Compound; Space group; System; Functional; Remark; Result; lab value
SrRu2GeP; I4mm; -; r2SCAN+SOC; -; mean atomic volume 18.5 Å3/atom; -
CsCo2P2; I4/mmm; -; vdW-DF3-opt1; -; calculated energy band gap 0.00 eV; -
MnCs2Cl4Br2; I4/mmm; -; HSE06; -; mean atomic volume 33.3 Å3/atom; -
ScSbCo2O6; R3; -; r²SCAN; not the ground state; maximum spin magnetic moment on a single atom 2.612 Bohr magnetons; -
Hg3Mg5S8; P3m1; -; r²SCAN; -; "volumetric mass density 4.249 g/cm3; avg. NN distance r_NN 2.480 Å; length of lattice vector a 4.090 Å; lattice parameter c 26.43 Å; average Mg-site bond length (4 nearest neighbors) 2.467 Å"; -
Zn3SeTe2; Cc; -; Stillinger-Weber (force field); -; K_0 69 GPa; -
SnSrP; P4/nmm; -; LDA; -; DOS within ~0.2 eV of E_F 0.266 states/eV per atom; -
BrCl; Cmcm; -; DD-PBE0; -; calculated energy band gap 2.93 eV; -
CuSeO3; P-1; at a pressure of 6 GPa; PBEsol+SOC; not the ground state; "maximum spin magnetic moment on a single atom 0.575 Bohr magnetons; largest single-atom μ_orb (magnitude) 0.058 Bohr magnetons"; CuSeO3 (monoclinic, P21/c) at ambient pressure: ordered moment = 0.46 μB (for Cu, 1.5 K, neutron diffraction)
Co3Fe2Ge; P-3m1; -; WC; -; magnetic moment 1.65 μB/atom; -
As2SSe2; R-3m; biaxially strained by +1.5% in the (0001) plane; B1WC; -; calculated energy band gap 0.89 eV; unstrained As2SSe2 (amorphous): optical gap = 1.94 eV
ZnCrNb2; P4/mmm; lattice fixed to that of Nb2MoZn; r²SCAN; -; "avg. NN distance r_NN 2.755 Å; average Cr-site bond length (14 nearest neighbors) 2.935 Å"; -